Simulation summary

When rhombohedral MnO (manganese(II) oxide) in R-3m, No. 166 (under uniaxial strain of -2% in the [11-20] direction) is calculated with DFT (PBEsol), the net moment is 0.00 μB per atom.
When CuInIr4O8 in F-43m (+2.4% uniaxial strain along [110]) is calculated with MACE-MPA-0 (machine-learned potential), the energy relative to the unstrained cell is 0.863 meV/atom and the uniaxial stress, positive in tension is 0.997 GPa.
When tetragonal platinum lead antimonide Pt6PbSb in P4/mmm, No. 123 (+1.5% [110] uniaxial strain, lateral dimensions fixed) is calculated with DFT (PBE), the density of states within about 0.2 eV of the Fermi level is 0.541 states/eV per atom, the energy relative to the unstrained cell is 2.388 meV/atom and the uniaxial stress, positive in tension is 2.866 GPa.
We ran DFT (PBEsol) on orthorhombic ordered Sn0.25Ge0.75O2 in Immm, No. 71 (under uniaxial strain of -0.8% in the [010] direction) and found that its lattice constant a is 5.968 Å, its lattice constant b is 6.294 Å, its lattice constant c is 6.437 Å, its density is 6.382 g/cm³, its mean distance to the nearest neighbour is 1.905 Å and its shortest distance from O to its first shell of neighbours is 1.876 Å.
When alpha-AlCe3 is calculated with DFT (PBE), the net moment is 0.38 μB per atom.
We ran DFT (PBEsol) on L12 AlCu3 in Pm-3m, No. 221 and found that its volume is 12.0 Å³ per atom.
We ran GFN1-xTB (tight binding) on orthorhombic ordered AlP0.25As0.75 in Pmm2, No. 25 and found that its bulk modulus is 68 GPa.
When trigonal NbSe3TeW in P3m1, No. 156 ((0001) biaxial strain, ε = +2.25%) is calculated with PBE+D3(BJ), the lattice constant a is 3.463 Å, the lattice constant c is 12.87 Å, the density is 7.972 g/cm³, the mean distance to the nearest neighbour is 2.609 Å, the shortest distance from Nb to its first shell of neighbours is 2.577 Å and the longest distance from Nb to its first shell of neighbours is 2.781 Å.
When tetragonal strontium lead titanium oxide SrPbTi2O6 in I-42m, No. 121 (at a pressure of 4 GPa) is calculated with MACE-MPA-0 (machine-learned potential), the volume is 12.1 Å³ per atom.
When tetragonal ordered Sc0.6In0.4N in I4/mmm, No. 139 ((110) biaxial strain, ε = +0.75%) is calculated with DFT (PBEsol), the strain normal to the (110) plane is -0.512 %.
We ran GW (G0W0@PBE) on GeC5 in P3m1 (+2.4% biaxial strain in the (0001) plane) and found that its calculated smallest direct gap is 3.498 eV.
When fluorite-type In2Pt ((001) biaxial strain, ε = -1%) is calculated with DFT (PBEsol), the density is 10.98 g/cm³, the mean distance to the nearest neighbour is 2.753 Å, the shortest distance from Pt to its first shell of neighbours is 2.753 Å, the longest distance from Pt to its first shell of neighbours is 2.753 Å and the strain normal to the (001) plane is 1.268 %. Experimentally, unstrained In2Pt (damiaoite, Fm-3m) has a density of 10.94 g/cm³.
We ran DFT (PBE) on rhombohedral indium chromium oxide InCrO3 in R3c, No. 161 ((10-10) biaxial strain, ε∥ = +2%, ε⊥ = 0) and found that its mean distance to the nearest neighbour is 2.044 Å, its shortest distance from O to its first shell of neighbours is 2.011 Å and its longest distance from O to its first shell of neighbours is 2.310 Å.
We ran DFT (PBE) on monoclinic BaMoO8P2 in C2/m, No. 12 ((001) biaxial strain, ε∥ = +1.6%, ε⊥ = 0) (remark: doubtful: differences from other cells or methods may come from unequal k-meshes, smearings or other settings) and found that its largest spin moment on one atom is 1.570 μB. Measurements on BaMoO8P2 (C2/m) find an ordered moment of 1.42 μB (for Mo, with a calculated covalent form factor, at 1.5 K, by neutron diffraction, on a powder).
We ran PET-OMat-S (machine-learned potential) on orthorhombic calcium silicide CaSi6 in Cmcm, No. 63 (remark: without LO-TO splitting) and found that its top optical phonon is 442 cm⁻¹.
We ran LAK on rhombohedral ordered AlP0.5As0.5 in R3m, No. 160 (at a pressure of 4 GPa) and found that its volume is 21.1 Å³ per atom.